First-principles data

When Ag4FCl3 (P4/mmm) (+0.5% (110) biaxial strain) is calculated with SevenNet-0 (machine-learned potential), the mean atomic volume is 21.0 Å³ per atom.

When AuCu2AsSe3S (Cm) (-1.5% uniaxial strain along [001]) is calculated with PET-OMAD-S (machine-learned potential), the E(ε) − E(0) is 0.395 meV atom⁻¹ and the tension-positive uniaxial stress is -0.405 GPa.

We ran PET-OMat-S (machine-learned potential) on TiTaW2Mo4 (R-3m) and found that its E_f is -0.13 eV atom⁻¹.

We ran r2SCAN meta-GGA on Mo2N (R-3m) and found that its N(E) within ~0.2 eV of EF is 0.541 states/eV per atom and its average band velocity magnitude at EF is 4.068 10⁵ m/s.

When hexagonal boron nitride (-0.75% strain applied along the [0001] axis) is calculated with rev-vdW-DF2 (remark: without LO-TO splitting), the top zone-centre optical mode is 1346 cm^-1. Measurements on unstrained BN (hexagonal, AA' stacking, P63/mmc) find a highest zone-centre phonon of 1367 cm⁻¹ (infrared spectroscopy).

When HAuO2 (Pnma) (pressure: 10 GPa) is calculated with SCAN, the theoretical direct gap Eg,dir is 2.118 eV.

We ran DFT (PBE) on HfSe2 (hafnium(IV) selenide) (P2_1/c) (-2% (100) biaxial strain) (remark: doubtful) and found that its εs is 23.9. Experimentally, unstrained HfSe2 (CdI2 type, P-3m1) has a static permittivity of 38.2 (in the basal plane, 298 K, infrared reflectance).

When GeO2 (P6322) is calculated with DFT (PBE), the CBM effective mass is 0.46 m₀.

When FeCo2Ni (P4/mmm) is calculated with DFT (PBE), the E_f is -0.03 eV atom⁻¹.

We ran HSE06 hybrid DFT on a sheet of ordered AlSe0.5S0.5 (in-plane εxx = εyy = +1.5%) and found that its electron affinity is 3.77 eV.

When Mg5ZnO6 (P31m) is calculated with DFT (PBEsol), the directional harmonic mean hole mass ⟨1/mh*⟩⁻¹ is 1.007 m₀.

We ran DFT (PBEsol) on Mo2NbCN2 (Pm) and found that its N(E) within ~0.2 eV of EF is 0.420 states/eV per atom.

When KNO3 (R3m) (+1% uniaxial strain along [1-100]) is calculated with DFT (PBE), the mean transverse strain ε_trans is -0.377 %.

When CuCo3Cr4O12 (R3) is calculated with PBE+U, the cell length a is 10.38 Å and the cell length c is 6.504 Å.

When Hf3Nb3C4 (P3m1) (pressure: 5 GPa) is calculated with DFT (PBEsol), the N(E) within ~0.2 eV of EF is 0.487 states/eV per atom.

When ordered AlP0.5As0.5 (R3m) is calculated with DFT (PBE), the directional harmonic mean hole mass ⟨1/mh*⟩⁻¹ is 0.277 m₀, the Voigt–Reuss–Hill shear modulus is 43.11 GPa, the E_VRH is 108.4 GPa, the second-order elastic constant C11 is 140.0 GPa and the second-order elastic constant C12 is 46.21 GPa.

When Li3Au (Fm-3m) is calculated with PBE+D4, the mean atomic volume is 15.1 Å³ per atom. When it is measured, the volume is 15.64 Å³/atom (diffraction).

We ran MACE-MPA-0+D3(BJ) (machine-learned potential) on MgZnTe2 (P3m1) and found that its mean atomic volume is 31.0 Å³ per atom.

We ran DFT-LDA on Al3AsP2 (P3m1) and found that its frequency of the lowest Γ-point optical mode (negative values denote imaginary frequencies) is 78.16 cm^-1.

When Li2F (P-3m1) is calculated with PET-OMat-S (machine-learned potential), the mean atomic volume is 12.1 Å³ per atom.

When Zn3SiTe (Pmmm) is calculated with DFT-LDA, the mean atomic volume is 20.5 Å³ per atom.

When HfZr2SiO8 (I-4) is calculated with MACE-MPA-0+D3(BJ) (machine-learned potential), the E_f is -3.47 eV atom⁻¹.

When Pb6SSe5 (Cm) is calculated with DFT (PBE), the E_f is -0.48 eV atom⁻¹.

We ran DFT-LDA on Cu6STe5 (Pmm2) (+1.5% (001) biaxial strain) and found that its N(E) within ~0.4 eV of EF is 0.508 states/eV per atom.

When cubic MgPb2TeO6 (+1.5% (001) biaxial strain) is calculated with PET-OMAD-S (machine-learned potential), the frequency of the lowest Γ-point optical mode (negative values denote imaginary frequencies) is -147.8 cm^-1.

When alpha-dirhodium trioxide (+2% (0001) biaxial strain) is calculated with DFT (PBE), the directional harmonic mean hole mass ⟨1/mh*⟩⁻¹ is 2.024 m₀, the E(ε) − E(0) is 8.205 meV atom⁻¹ and the mean biaxial stress (tension positive) is 6.021 GPa.

We ran GLLB-SC on Mg2Zn2S3Se (Amm2) and found that its theoretical E_gap is 3.78 eV.

We ran DFT (PBE) on 4H-metallic silver (P63/mmc symmetry prior to optimization) and found that its transverse acoustic velocity vT in polycrystalline form is 1.667 km/s and its θD from elastic constants is 213.9 K. Measurements on Ag (fcc, Fm-3m) find a transverse speed of sound of 1690 m/s and a Debye temperature of 215 K (298 K).

We ran Tersoff (force field) on 4H-Ge (P63/mmc) and found that its mean atomic volume is 22.6 Å³ per atom. When Ge (Fd-3m) is measured, the volume is 22.63 Å³/atom (diffraction).

When NiBi (nickel bismuthide) (Fm-3m) is calculated with DFT (PBEsol), the N(E) within ~0.2 eV of EF is 0.644 states/eV per atom and the average band velocity magnitude at EF is 8.495 10⁵ m/s.

We ran r2SCAN+D3(BJ) on ordered InP0.2As0.8 (R3m) (remark: doubtful: the gap is so narrow that the bands may be inverted) and found that its CBM effective mass is 0.02 m₀.

When In3GaSe3S (P3m1) is calculated with r2SCAN+rVV10, the CBM effective mass is 0.13 m₀.